Simulation summary

With r²SCAN, we obtain for ScZnPS in P3m1 an E<sub>form</sub> of -1.31 eV per atom. Calculations on CaTi2O4-type MgAl<sub>2</sub>O<sub>4</sub> with DD-r2SCANH yield a computed band-gap energy of 9.21 eV. Calculations on cubic ZrO2 in Fm-3m with r2SCAN+rVV10 yield a computed band-gap energy of 3.89 eV. When it is measured, the band gap is 5.8 eV (cubic fluorite, indirect). Calculations on Sc(AsF6)F2 in P21 with r2SCAN+rVV10 yield an E<sub>form</sub> of -3.06 eV per atom. Calculations on LiReO4 in I-43m with r²SCAN yield an E<sub>form</sub> of -1.97 eV per atom. In the lab, LiReO4 (phase not stated) shows a formation enthalpy of -253.4 kcal/mol (298 K). Calculations on Mn<sub>2</sub>MoF<sub>7</sub> in Cc with r2SCAN+U yield a maximum atomic magnetic moment μ<sub>max</sub> of 4.16 μ_B, a saturation magnetisation μ_0M_s of 0.00 T and a ferromagnetic stabilization energy relative to the lowest competing magnetic order of -17 meV per magnetic atom. With r²SCAN, we obtain for the (110) surface of K<sub>8</sub>Pb<sub>2</sub>O<sub>7</sub>(O<sub>2</sub>) in P1 a surface energy per unit area of 0.36 J/m^2. With r2SCAN+DMFT at 600 K with U = 6.2 eV and a fixed double counting, paramagnetic, we obtain for ScZrTiFe6 in I-4m2 (u: 6.2, double counting: fixed, bands: r2scan, kelvin: 600) a gap in the paramagnetic DMFT spectral function of 0.0 eV, a DMFT long-time local moment along one axis in the paramagnetic state, maximum over sites of 0.81 μ_B and a largest instantaneous local magnetic moment along one axis from DMFT of 1.97 μ_B. Calculations on KMn<sub>2</sub>H<sub>5</sub> in Cmmm with r²SCAN yield a net magnetic moment μ of 0.00 μ_B/atom. Calculations on VI3 in P63/mcm with r2SCAN+U+rVV10 (remark: the magnetic order is undecided) yield a maximum atomic magnetic moment μ<sub>max</sub> of 2.01 μ_B, a saturation magnetisation μ_0M_s of 0.00 T and a ferromagnetic stabilization energy relative to the lowest competing magnetic order of -1 meV per magnetic atom. Experimentally, VI3 (R-3) has a saturation moment per atom of 0.3 μB (magnetization). Calculations on HfNi<sub>4</sub>As<sub>4</sub> in Pm with r2SCAN+rVV10 yield a net magnetic moment μ of 0.00 μ_B/atom. Calculations on Ru2VO5 in Pm with r2SCAN+U yield an E<sub>form</sub> of -1.58 eV per atom. Calculations on Bi2Co2O5 in Ima2 with r2SCAN+U+rVV10 yield a maximum atomic magnetic moment μ<sub>max</sub> of 2.47 μ_B, a saturation magnetisation μ_0M_s of 0.00 T and a ferromagnetic stabilization energy relative to the lowest competing magnetic order of -42 meV per magnetic atom. Calculations on RuWO<sub>6</sub> in P2 with r2SCAN+rVV10 yield a computed band-gap energy of 0.10 eV. Calculations on Ni<sub>6</sub>SiB in Pmc2<sub>1</sub> with r²SCAN yield an E<sub>form</sub> of -0.26 eV per atom. Calculations on rock-salt LiBr in Fm-3m with r²SCAN yield a bulk elastic modulus of 28 GPa. Measurements on it find a bulk modulus of 24.27 GPa (NaCl structure, Murnaghan fit to 45 kbar, piston displacement compression).